First-principles data

According to r2SCAN+rVV10, Gd5Sb3 (space group P63/mcm, no. 193) has a plasma frequency of 2.07 eV, a rms Fermi velocity of 3.20 ×10⁵ m/s, a resistivity times mean free path of 42.9 ×10⁻¹⁶ Ω m², a lowest plasma frequency of 1.59 eV, a highest plasma frequency of 2.79 eV and a resistivity times mean free path along best axis of 26.8 ×10⁻¹⁶ Ω m². According to r2SCAN+rVV10, Sr2GaBiAs (space group P21/m, no. 11) has a nearest neighbours (Ga–As) of 2.38 Å, a nearest neighbours (Ga–Bi) of 2.78 Å and a nearest neighbours (Sr–As) of 3.00 Å. At the r2SCAN+rVV10 level, K2Sc2ZrS6 (space group C2/m, no. 12) shows a shear modulus of 28.7 GPa, a Young's modulus of 71.1 GPa, a Poisson ratio of 0.24, a density of 2.79 g/cm³, a hydrostatic bulk modulus of 43.9 GPa and a universal anisotropy index of 0.87. At the DFT-r2SCAN level, Y3ScS6 (space group Pnnm, no. 58) shows a mean Bader charge (Y) of 2.03 e, a mean Bader charge (Sc) of 1.88 e and a mean Bader charge (S) of -1.33 e. According to DFT-r2SCAN, Ba2MgAg4Al3 (space group P-4m2, no. 115) has a mean Bader basin volume (Ba) of 27.4 Å³, a mean Bader basin volume (Mg) of 9.1 Å³, a mean Bader basin volume (Ag) of 31.4 Å³ and a mean Bader basin volume (Al) of 17.9 Å³. At the DFT-r2SCAN level, Fe4Ni7Rh (space group P-1, no. 2) shows an electrons per atom (filled shells, Fe 3d) of 6.6, a band centre from the Fermi level (filled shells, Fe 3d) of -3.36 eV, an electrons per atom (filled shells, Ni 3d) of 8.8, a band centre from the Fermi level (filled shells, Ni 3d) of -2.30 eV, an electrons per atom (filled shells, Rh 4d) of 8.4 and a band centre from the Fermi level (filled shells, Rh 4d) of -3.10 eV. According to r2SCAN+U, SrMnTi(PO4)3 (space group Cc, no. 9) has an energy above hull of 21 meV/atom and a density of 3.36 g/cm³. At the DFT-r2SCAN level, Mg3Au (space group P63/mmc, no. 194) shows a resistivity times mean free path along worst axis of 21.0 ×10⁻¹⁶ Ω m². At the DFT-r2SCAN level, MgPd2 (space group I4/mmm, no. 139) shows a mean Bader charge (Mg) of 1.59 e and a mean Bader charge (Pd) of -0.79 e. At the DFT-r2SCAN level, PdCu3Al2 (space group Fddd, no. 70) shows a plasma frequency of 6.34 eV, a rms Fermi velocity of 8.55 ×10⁵ m/s, a resistivity times mean free path of 10.9 ×10⁻¹⁶ Ω m², a lowest plasma frequency of 5.52 eV, a highest plasma frequency of 6.80 eV and a resistivity times mean free path along best axis of 9.58 ×10⁻¹⁶ Ω m². At the DFT-r2SCAN level, PdAg2S (space group Cmcm) shows an electrons per atom (filled shells, Pd 4d) of 9.3, a band centre from the Fermi level (filled shells, Pd 4d) of -2.97 eV, an electrons per atom (filled shells, Ag 4d) of 9.9, a band centre from the Fermi level (filled shells, Ag 4d) of -4.58 eV, an electrons per atom (filled shells, S 3p) of 4.7 and a band centre from the Fermi level (filled shells, S 3p) of -4.75 eV. At the DFT-r2SCAN level, GdCu2O4 (space group C2/c, no. 15) shows a net moment of 0.00 μB per atom. According to r2SCAN+rVV10, Cs2NiCrS4 (space group Fddd, no. 70) has an electron mass (along c) of 2.8 m_e, an electron mass (along b) of 5.4 m_e and an electron mass (along a) of 5.5 m_e. According to DFT-r2SCAN, Ti3NbCo2 (space group P4/mmm, no. 123) has a magnetisation of 0.23 T and a spin polarisation at Fermi level of 6 %. At the DFT-r2SCAN level, diopside (CaMgSi2O6) shows a bulk modulus of 116 GPa. Experimentally, it has a bulk modulus of 113 GPa (clinopyroxene, elasticity measurement). At the DFT-r2SCAN level, Na4SiO4 (space group P-1) shows a bulk over shear modulus of 1.85, a longitudinal sound speed of 6.44 km/s, a transverse sound speed of 3.61 km/s, a mean sound speed of 4.02 km/s, a Debye temperature of 514 K and a minimum lattice thermal conductivity of 1.4 W/(m K). At the DFT-r2SCAN level, AuSi (space group Cmcm, no. 63) shows an interband ε2 (0.5 eV) of 4.3, an interband ε2 (0.75 eV) of 6.3, an interband ε2 (1 eV) of 13, an interband ε2 (1.25 eV) of 13, an interband ε2 (1.5 eV) of 16 and an interband ε2 (2 eV) of 16. At the DFT-r2SCAN level, PdRh3Te6 (space group R3, no. 146) shows a mean Bader charge (Pd) of -0.13 e, a mean Bader charge (Rh) of -0.16 e and a mean Bader charge (Te) of 0.10 e. At the r2SCAN+U level, HoCoO3 (space group Pnma, no. 62) shows a shear modulus of 114 GPa, a Young's modulus of 292 GPa, a Poisson ratio of 0.29, a density of 8.93 g/cm³, a hydrostatic bulk modulus of 226 GPa and a universal anisotropy index of 0.33. According to DFT-r2SCAN, Na4CdU3N8 (space group R-3m, no. 166) has an energy above hull of 27 meV/atom, a cohesive energy of 4.71 eV/atom, a density of 7.40 g/cm³ and a formation energy with spin-orbit coupling of -0.999 eV/atom. At the DFT-r2SCAN level, Pt5B2 (space group C2/c, no. 15) shows a states at the Fermi level per eV per atom of its element (Pt 5d) of 0.34 and a states at the Fermi level per eV per atom of its element (B 2p) of 0.18. According to DFT-r2SCAN, La2ScRh4Ga3 (space group P-4m2, no. 115) has a nearest neighbours (Rh–Ga) of 2.47 Å, a nearest neighbours (Sc–Rh) of 2.63 Å and a nearest neighbours (La–Ga) of 3.25 Å. According to DFT-r2SCAN, Zr5Mn4Ga (space group Pmmm) has an electrons per atom (filled shells, Ga 4p) of 2.4 and a band centre from the Fermi level (filled shells, Ga 4p) of -2.46 eV. At the r2SCAN+rVV10 level, CuGeSe3 (space group C2/m, no. 12) shows a states at the Fermi level per eV per atom of its element (Cu 3d) of 0.48, a states at the Fermi level per eV per atom of its element (Ge 4s) of 0.027, a states at the Fermi level per eV per atom of its element (Ge 4p) of 0.051 and a states at the Fermi level per eV per atom of its element (Se 4p) of 0.47. According to DFT-r2SCAN, Ni2Pt3Cu (space group P4/mmm, no. 123) has an energy of formation of -0.14 eV per atom. At the r2SCAN+rVV10 level, Fr5PaO5 (space group C2/m, no. 12) shows a nearest neighbours (Pa–O) of 2.10 Å and a nearest neighbours (Fr–O) of 2.88 Å. According to r2SCAN+rVV10, Sr2HgAsP (space group Cmc21, no. 36) has an energy above hull of 0.0 meV/atom, a cohesive energy of 3.30 eV/atom, a density of 5.82 g/cm³ and a formation energy with spin-orbit coupling of -1.064 eV/atom. At the r2SCAN + spin-orbit coupling level, Mg3Te2Se (space group Cc) shows a valence spin splitting of 0.00 meV and a conduction spin splitting of 0.00 meV. At the DFT-r2SCAN level, SrNiSn2 (space group R-3m, no. 166) shows a nearest neighbours (Ni–Sn) of 2.64 Å and a nearest neighbours (Sr–Sn) of 3.35 Å. At the DFT-r2SCAN level, PrTl (space group Pm-3m) shows a states at the Fermi level per eV per atom of its element (Pr 5d) of 0.95, a states at the Fermi level per eV per atom of its element (Tl 6s) of 0.029 and a states at the Fermi level per eV per atom of its element (Tl 6p) of 0.22. At the DFT-r2SCAN level, CoPd4Pt4 (space group I4/mmm) shows a colour CIELAB (L*) of 87, a colour CIELAB (a*) of 0.00, a colour CIELAB (b*) of 3 and a colour CIELAB (C*) of 3. According to DFT-r2SCAN, BaCaV2O7 (space group Pnma, no. 62) has a shear modulus of 23.4 GPa, a Young's modulus of 61.5 GPa, a Poisson ratio of 0.31, a density of 3.91 g/cm³, a hydrostatic bulk modulus of 53.9 GPa and a universal anisotropy index of 0.21.